Computed values

GGA-PBEsol gives Zr4PdHg (space group P4/mmm) a DOS near E_F (about ±0.2 eV) of 0.803 states/eV per atom.

HSE12+SOC predicts that ZrNi2B2 (space group I4/mmm) has a DOS near E_F (about ±0.2 eV) of 0.337 states/eV per atom.

LAK gives TiMo (space group Cmmm) a DOS near E_F (about ±0.2 eV) of 1.185 states/eV per atom and a Fermi-surface average of v_F of 4.209 10⁵ m/s.

rev-vdW-DF2 predicts that HfV3Ga2C2 (space group P3m1) has a DOS near E_F (about ±0.2 eV) of 0.541 states/eV per atom.

HSE06 predicts that NiW3B4 (space group Cm) (applied [100]–[010] shear of +5.4%) has a DOS near E_F (about ±0.2 eV) of 0.239 states/eV per atom, an E_strain of 19.31 meV/atom and a shear stress τ of 11.59 GPa.

r2SCAN+rVV10+SOC predicts that TaRhNi2 (space group P4/mmm) has a DOS near E_F (about ±0.2 eV) of 0.268 states/eV per atom and a Fermi-surface average of v_F of 2.726 10⁵ m/s.

HISS predicts that WMoRu3Ag3 (space group Amm2) has a DOS near E_F (about ±0.2 eV) of 0.374 states/eV per atom.

HSE06 gives β-tin (space group I4_1/amd) (+2.4% biaxial (100) strain at constant perpendicular cell length) a DOS near E_F (about ±0.2 eV) of 0.438 states/eV per atom and a Fermi-surface average of v_F of 13.77 10⁵ m/s.

GGA-PBEsol gives Rb2FeBr4 (space group I4/mmm) (remark: not the ground state) a DOS near E_F (about ±0.2 eV) of 0.785 states/eV per atom, a near-E_F spin polarization of -99.30 %, an elastic modulus C11 of 32.98 GPa, an elastic modulus C12 of 11.43 GPa, an elastic modulus C13 of 13.60 GPa and an elastic modulus C33 of 35.76 GPa.

r²SCAN predicts that Nb2Pt (space group I4/mcm) (at 6 GPa) has a DOS near E_F (about ±0.2 eV) of 0.864 states/eV per atom.

LDA predicts that Ru2Si (space group P-62m) has a DOS near E_F (about ±0.2 eV) of 0.777 states/eV per atom.

r2SCAN+SOC predicts that W6PtAl (space group Pm-3) has a DOS near E_F (about ±0.2 eV) of 0.431 states/eV per atom.

r2SCAN+SOC predicts that Ba2Rh (space group Fm-3m) has a DOS near E_F (about ±0.2 eV) of 0.743 states/eV per atom.

HSE06 predicts that MgHf2Au3 (space group P4/mmm) (P = 10 GPa) has a DOS near E_F (about ±0.2 eV) of 0.561 states/eV per atom.

LDA gives beta-titanium tribromide (P = 3 GPa) (remark: doubtful: the average over energy may be far from the value at the Fermi level itself, and can even change the other way) a DOS near E_F (about ±0.2 eV) of 0.845 states/eV per atom.

HSE06 predicts that MoCo (space group P4/mmm) (ε_biax = -1% in the (001) plane) has a DOS near E_F (about ±0.2 eV) of 0.390 states/eV per atom, a Fermi-surface average of v_F of 8.752 10⁵ m/s, an E_strain of 4.838 meV/atom and an average of the two in-plane principal stresses (tension taken as positive) of -6.281 GPa.

GAM gives TaW2MoCo2 (space group Fmm2) (fixed TaNb2MoCo2 cell) a DOS near E_F (about ±0.2 eV) of 0.995 states/eV per atom.

LDA (VWN) gives SrPb2Bi (space group P4/mmm) (+1.6% biaxial (110) strain at constant perpendicular cell length) (remark: doubtful) a DOS near E_F (about ±0.2 eV) of 0.572 states/eV per atom.

LAK predicts that PbGe (space group Cm) (P = 3 GPa) has a DOS near E_F (about ±0.2 eV) of 0.162 states/eV per atom.

LDA gives GeZr3C3Sn (space group Pmm2) a DOS near E_F (about ±0.2 eV) of 0.486 states/eV per atom.

r2SCAN+rVV10 predicts that NiIr2 (space group P-3m1) (fixed RuIr2 cell) has a DOS near E_F (about ±0.2 eV) of 1.024 states/eV per atom, a Fermi-surface average of v_F of 4.425 10⁵ m/s, a near-E_F spin polarization of -19.81 % and a largest on-site spin moment of 0.806 Bohr magnetons.

r2SCAN+SOC predicts that YRuIr (space group Imma) (ε_biax = +3% in the (001) plane) has a DOS near E_F (about ±0.2 eV) of 0.992 states/eV per atom, an E_strain of 20.06 meV/atom and an average of the two in-plane principal stresses (tension taken as positive) of 5.849 GPa.

GGA-PBEsol gives W (space group Im-3m) a DOS near E_F (about ±0.2 eV) of 0.464 states/eV per atom, a Fermi-surface average of v_F of 8.192 10⁵ m/s, an isotropically averaged Drude plasma energy of 7.788 eV and a direction-averaged ρλ of 7.986 10⁻¹⁶ Ω m². Experimentally, it has a plasma energy of 7 eV (infrared surface-wave interferometry). Experimentally, W (Im-3m) has a product of resistivity and mean free path of 10.1 10⁻¹⁶ Ω m² (film, by Fuchs' model, Fuchs-Sondheimer fit of resistivity against thickness).

LDA predicts that NbZrCN (space group R3m) has a DOS near E_F (about ±0.2 eV) of 0.327 states/eV per atom and a Fermi-surface average of v_F of 6.777 10⁵ m/s.

vdW-DF2 gives YTiRuAg (space group P4mm) (fixed YScRuAg cell) a DOS near E_F (about ±0.2 eV) of 1.093 states/eV per atom and a Fermi-surface average of v_F of 2.459 10⁵ m/s.

GGA-PBEsol gives body-centered cubic tantalum a DOS near E_F (about ±0.2 eV) of 1.326 states/eV per atom, a Fermi-surface average of v_F of 6.073 10⁵ m/s, an isotropically averaged Drude plasma energy of 9.123 eV and a direction-averaged ρλ of 4.118 10⁻¹⁶ Ω m². In the lab, Ta (Im-3m) shows a plasma energy of 7.2 eV (295 K, Drude fit).

vdW-DF-cx predicts that Sc2PBi (space group P6_3/mmc) (P = 1.5 GPa) has a DOS near E_F (about ±0.2 eV) of 0.643 states/eV per atom.

HSE06 gives V2Mn (space group I4/mmm) (-1.5% biaxial (110) strain at constant perpendicular cell length) a DOS near E_F (about ±0.2 eV) of 0.361 states/eV per atom, a Fermi-surface average of v_F of 6.001 10⁵ m/s, an E_strain of 9.902 meV/atom and an average of the two in-plane principal stresses (tension taken as positive) of -9.110 GPa.

MS-PBEl gives B2 nickel monoaluminide (space group Pm-3m) (applied [110]–[001] shear of +4.5%) a DOS near E_F (about ±0.2 eV) of 0.412 states/eV per atom, a Fermi-surface average of v_F of 7.097 10⁵ m/s, an E_strain of 10.43 meV/atom and a shear stress τ of 6.150 GPa.

GGA-PBEsol predicts that Cu3Sc (space group I4/mmm) has a DOS near E_F (about ±0.2 eV) of 0.451 states/eV per atom, a Fermi-surface average of v_F of 5.008 10⁵ m/s, an isotropically averaged Drude plasma energy of 4.976 eV, an unscreened plasma energy in the basal plane of 5.480 eV, a Drude plasma energy ħω_p along the c axis of 3.773 eV and a direction-averaged ρλ of 11.37 10⁻¹⁶ Ω m².

HSE06 predicts that CaLu3 (space group P-6m2) has a DOS near E_F (about ±0.2 eV) of 0.942 states/eV per atom and a Fermi-surface average of v_F of 2.035 10⁵ m/s.

HSE06 predicts that ScZn2Sb (space group I4/mmm) (fixed ScAu2Sb cell) has a DOS near E_F (about ±0.2 eV) of 0.559 states/eV per atom and a Fermi-surface average of v_F of 6.928 10⁵ m/s.